{"formula": "potassium tetrafluoroscandate (KScF4)", "sg": "I-4m2", "xc": "PBEsol+SOC", "electron effective mass [m_e]": 2.12}
{"formula": "niobium ruthenium oxide (NbRu3O8)", "sg": "Cmmm", "case": "+2% (100) biaxial strain", "xc": "GFN1-xTB (tight binding)", "volume [Å³/atom]": 11.0}
{"formula": "intermetallic Au2PdIn", "sg": "P4/mmm", "case": "ε_biax = -3% in the (001) plane, all other strains zero", "xc": "DFT-PBEsol", "density of states within about 0.2 eV of the Fermi level [states/eV per atom]": 0.409, "mean Fermi velocity [10⁵ m/s]": 7.228, "energy relative to the unstrained cell [meV/atom]": 34.17, "mean in-plane stress, positive in tension [GPa]": -11.47}
{"formula": "boron phosphate (BPO4)", "sg": "P2_1", "case": "at a pressure of 15 GPa", "xc": "PET-OMAD-S (machine-learned potential)", "volume [Å³/atom]": 9.0, "experimental value": "BPO4 (P3121) at ambient pressure: volume 9.48 Å³/atom (diffraction)"}
{"formula": "ε-gallium selenide", "xc": "PBE+D3(BJ)", "formation energy [eV/atom]": -0.56, "experimental value": "formation enthalpy -159 kJ/mol (298 K)"}
{"formula": "distrontium cuprate (Sr2CuO3)", "sg": "Immm", "case": "-1.6% (001) biaxial strain", "xc": "DFT-PBE", "volume [Å³/atom]": 14.6, "experimental value": "unstrained Sr2CuO3 (Immm): volume 14.54 Å³/atom (diffraction)"}
{"formula": "BaPbZr2O6", "sg": "I4mm", "case": "+1.6% biaxial strain in the (001) plane, other dimensions held", "xc": "PET-OMAD-S (machine-learned potential)", "energy relative to the unstrained cell [meV/atom]": 7.430, "mean in-plane stress, positive in tension [GPa]": 4.919}
{"formula": "zirconium tungsten molybdenum nitride (ZrWMo4N6)", "sg": "P3m1", "case": "uniaxially strained by +3% along [1-100], zero transverse strain", "xc": "DFT-r2SCAN", "calculated band gap [eV]": 0.00}